Within LAK, A15 Nb3Pt in Pm-3n (at 2 GPa) is found to have a density of states N(E) averaged over approximately EF ± 0.2 eV of 1.203 states/eV per atom.
Within PBE, A15 V3Sn is found to have a density of states N(E) averaged over approximately EF ± 0.2 eV of 1.477 states/eV per atom.
Within PBE, Mg3Cu3As4 in P-43m is found to have a density of states N(E) averaged over approximately EF ± 0.2 eV of 0.508 states/eV per atom.
Within r2SCAN, LaAu in Cmcm is found to have a density of states N(E) averaged over approximately EF ± 0.2 eV of 0.634 states/eV per atom and a Fermi velocity averaged over the Fermi surface of 4.894 10⁵ m/s.
NbRu in Cmmm was studied in r2SCAN, where its density of states N(E) averaged over approximately EF ± 0.2 eV equals 1.147 states/eV per atom, its Fermi velocity averaged over the Fermi surface equals 4.778 10⁵ m/s and its E − E(CsCl-type) equals 106.2 meV per atom.
Within WC, BaLaSi4 in P2/m is found to have a density of states N(E) averaged over approximately EF ± 0.2 eV of 0.477 states/eV per atom.
Within PBEsol, PdAg3 in I4/mmm (+1.5% uniaxial strain along [001]) is found to have a density of states N(E) averaged over approximately EF ± 0.2 eV of 0.303 states/eV per atom and a Fermi velocity averaged over the Fermi surface of 9.672 10⁵ m/s.
Ru2Rh in Immm was studied in PBE, where its density of states N(E) averaged over approximately EF ± 0.2 eV equals 1.121 states/eV per atom, its Fermi velocity averaged over the Fermi surface equals 4.728 10⁵ m/s, its orientationally averaged unscreened plasma frequency equals 8.041 eV and its direction-averaged ρλ equals 4.773 10⁻¹⁶ Ω m².
Within PBE+D3(BJ), HfReS2Se2 in P-6m2 (-2.4% biaxial strain in the (0001) plane) is found to have a density of states N(E) averaged over approximately EF ± 0.2 eV of 0.532 states/eV per atom.
TiMoCN in P3m1 (on the lattice of ZrMoCN) was studied in WC, where its density of states N(E) averaged over approximately EF ± 0.2 eV equals 0.927 states/eV per atom and its Fermi velocity averaged over the Fermi surface equals 2.360 10⁵ m/s.
α-iron was studied in LDA (VWN), where its density of states N(E) averaged over approximately EF ± 0.2 eV equals 0.994 states/eV per atom, its Fermi velocity averaged over the Fermi surface equals 4.129 10⁵ m/s, its near-EF spin polarization equals 40.91 % and its largest local spin magnetic moment μ_spin equals 2.091 Bohr magnetons. In the lab, it shows an ordered moment of 2.22 μB (bcc, for Fe, polarised neutron diffraction).
CuPt2FeO4 in C2/m (+3% biaxial strain in the (010) plane) was studied in PBE, where its density of states N(E) averaged over approximately EF ± 0.2 eV equals 0.596 states/eV per atom, its near-EF spin polarization equals -17.13 %, its largest local spin magnetic moment μ_spin equals 1.513 Bohr magnetons and its average in-plane normal stress (+ tensile, − compressive) equals 10.95 GPa.
ordered Hf0.5Zr0.5N in P-6m2 (+0.8% biaxial strain in the (0001) plane) was studied in LDA, where its density of states N(E) averaged over approximately EF ± 0.2 eV equals 0.263 states/eV per atom, its strain energy per atom equals 2.851 meV per atom and its average in-plane normal stress (+ tensile, − compressive) equals 5.130 GPa.
Within LDA, Ta6CN2 in P312 (+2.4% uniaxial strain along [0001], other dimensions held) is found to have a density of states N(E) averaged over approximately EF ± 0.2 eV of 0.302 states/eV per atom and a uniaxial tensile stress (negative in compression) of 11.85 GPa.
Within rev-vdW-DF2, Al2SbBr in P-6m2 (on the lattice of Ga2SbBr) is found to have a density of states N(E) averaged over approximately EF ± 0.2 eV of 0.233 states/eV per atom.
Within PBE, NbMoAl6 in P-6m2 is found to have a density of states N(E) averaged over approximately EF ± 0.2 eV of 0.648 states/eV per atom.
Within PBE, LaGdCuO4 in I4mm (+1.5% biaxial strain in the (001) plane) (remark: doubtful) is found to have a density of states N(E) averaged over approximately EF ± 0.2 eV of 0.137 states/eV per atom and a near-EF spin polarization of 16.02 %.
rock-salt tantalum nitride was studied in LDA, where its density of states N(E) averaged over approximately EF ± 0.2 eV equals 0.393 states/eV per atom.
ordered Sn0.125Ge0.875 in Pmm2 was studied in GFN1-xTB (tight binding), where its density of states N(E) averaged over approximately EF ± 0.2 eV equals 0.028 states/eV per atom.
Within PBEsol, TaNbCN in P3m1 (-1.2% biaxial strain in the (11-20) plane) is found to have a density of states N(E) averaged over approximately EF ± 0.2 eV of 0.597 states/eV per atom, a strain energy per atom of 2.207 meV per atom and an average in-plane normal stress (+ tensile, − compressive) of -2.143 GPa.
Within PBEsol, CoNiAl2 in Cmmm (-0.5% biaxial strain in the (001) plane) is found to have a density of states N(E) averaged over approximately EF ± 0.2 eV of 0.653 states/eV per atom, a strain energy per atom of 0.494 meV per atom and an average in-plane normal stress (+ tensile, − compressive) of -1.092 GPa.
ordered Ta0.5Nb0.5C in R-3m was studied in WC, where its density of states N(E) averaged over approximately EF ± 0.2 eV equals 0.337 states/eV per atom and its Fermi velocity averaged over the Fermi surface equals 7.651 10⁵ m/s.
ZrTaNb2N4 in P3m1 (-1.2% biaxial strain in the (0001) plane) was studied in LDA, where its density of states N(E) averaged over approximately EF ± 0.2 eV equals 0.188 states/eV per atom, its strain energy per atom equals 7.213 meV per atom and its average in-plane normal stress (+ tensile, − compressive) equals -9.326 GPa.
Within WC, Sc2In in P63/mmc (-3.6% biaxial strain in the (10-10) plane) is found to have a density of states N(E) averaged over approximately EF ± 0.2 eV of 1.318 states/eV per atom, a strain energy per atom of 25.71 meV per atom and an average in-plane normal stress (+ tensile, − compressive) of -5.433 GPa.
Within optB88-vdW, Cu6GaPb in Pmm2 (-2% uniaxial strain along [100]) is found to have a density of states N(E) averaged over approximately EF ± 0.2 eV of 0.291 states/eV per atom, a strain energy per atom of 1.708 meV per atom and a uniaxial tensile stress (negative in compression) of -2.092 GPa.
Within PBEsol, Pb2BiTaO6 in P4/mmm (at 3 GPa) is found to have a density of states N(E) averaged over approximately EF ± 0.2 eV of 0.192 states/eV per atom.
L11 PtAg was studied in PBE, where its density of states N(E) averaged over approximately EF ± 0.2 eV equals 0.414 states/eV per atom and its Fermi velocity averaged over the Fermi surface equals 8.175 10⁵ m/s.
delta-hafnium nitride was studied in LDA, where its density of states N(E) averaged over approximately EF ± 0.2 eV equals 0.285 states/eV per atom, its Fermi velocity averaged over the Fermi surface equals 11.53 10⁵ m/s, its arithmetic mean of the Voigt and Reuss shear moduli equals 179.0 GPa, its E_VRH equals 449.2 GPa, its elastic stiffness coefficient c11 equals 681.0 GPa and its elastic stiffness coefficient c12 equals 117.4 GPa. When it is measured, the shear modulus is 202 GPa (cubic), the Young's modulus is 420 GPa (ceramic, 298 K, stoichiometric, porosity unknown), the C11 is 679 GPa (rock salt) and the C12 is 119 GPa (295 K, neutron scattering).
rock-salt YS in Fm-3m was studied in PBE, where its density of states N(E) averaged over approximately EF ± 0.2 eV equals 0.459 states/eV per atom, its Fermi velocity averaged over the Fermi surface equals 8.642 10⁵ m/s, its arithmetic mean of the Voigt and Reuss shear moduli equals 45.32 GPa, its E_VRH equals 117.3 GPa, its elastic stiffness coefficient c11 equals 234.4 GPa and its elastic stiffness coefficient c12 equals 25.56 GPa. Experimentally, it has a shear modulus of 48.88 GPa (single crystal, isotropic average of ultrasonic single-crystal elastic constants), a Young's modulus of 125.5 GPa (single crystal, isotropic average of ultrasonic single-crystal elastic constants), a C11 of 250 GPa and a C12 of 20 GPa.
Ca2P in R-3m (-1% biaxial strain in the (0001) plane) was studied in r²SCAN+D3(BJ), where its density of states N(E) averaged over approximately EF ± 0.2 eV equals 0.483 states/eV per atom, its Fermi velocity averaged over the Fermi surface equals 3.640 10⁵ m/s, its strain energy per atom equals 1.768 meV per atom and its average in-plane normal stress (+ tensile, − compressive) equals -0.798 GPa.
Within PBE+rVV10L, MoVS2Se2 in P-6m2 (+1.5% biaxial strain in the (0001) plane) is found to have a density of states N(E) averaged over approximately EF ± 0.2 eV of 0.408 states/eV per atom, a near-EF spin polarization of -53.41 % and a largest local spin magnetic moment μ_spin of 0.673 Bohr magnetons.
ordered W0.5Mo0.5P1.5As0.5 in Cm was studied in LDA, where its density of states N(E) averaged over approximately EF ± 0.2 eV equals 0.181 states/eV per atom.